Compound & Symmetry & Case & Method & Result & expt. \\
\hline
monoclinic Ge1 Sb2 Sn1 Te5 & Cm & +2% uniaxial deformation along [001] & r2SCAN meta-GGA & volume 33.6 Å³ per atom & - \\
antimony tritelluride & - & nanosheet, uniaxial strain of -0.8% parallel to the shortest primitive vector & HSE06@PBE & electron affinity 4.11 eV & - \\
trigonal Al1 As3 Ga2 & P3m1 & - & DFT (PBEsol) & volume 22.8 Å³ per atom & - \\
tetragonal hafnium titanate & P-4m2 & - & DFT (PBE) & volume 10.7 Å³ per atom & - \\
PbZnSSe & P3m1 & - & GW (G₀W₀@PBE) & calculated band gap 1.41 eV & - \\
PdNi3Ge2Si2 & Pm & - & DFT-LDA & density of states within about 0.2 eV of the Fermi level 0.299 states/eV per atom & - \\
D019 Fe3Sn & P63/mmc & +1% biaxial strain in the (0001) plane & DFT (PBE) & density of states within about 0.2 eV of the Fermi level 0.605 states/eV per atom; spin polarisation near the Fermi level -2.59 %; largest spin moment on one atom 2.372 μB; energy relative to the unstrained cell 1.332 meV/atom; mean in-plane stress, positive in tension 1.654 GPa & unstrained Fe3Sn (D0_19, P63/mmc): ordered moment = 2.27 μB (for Fe, 77 K) \\
HfZrO4 & Pc & -1% biaxial strain in the (010) plane & DFT (PBEsol) & volume 10.9 Å³ per atom & - \\
orthorhombic Co1 Fe1 Ni1 Pd1 & Pmmm & lattice parameters set to FePtPdNi values & DFT (PBE) & net magnetic moment 1.44 μB per atom & unstrained Co1 Fe1 Ni1 Pd1 (alloy, Fm-3m): saturation moment per atom = 1.453 μB (50 K, isothermal magnetization) \\
cubic indium metal & Pm-3m & - & LAK & density of states within about 0.2 eV of the Fermi level 0.587 states/eV per atom; mean Fermi velocity 12.78 10⁵ m/s & - \\
SrCaSTe & R3m & -2% uniaxial strain along [0001] & DFT (PBE) & mean transverse strain 0.590 % & - \\
tetragonal I1 Se8 Ta2 & I422 & - & PET-MAD-S 1.6 (machine-learned potential) & volume 27.8 Å³ per atom & - \\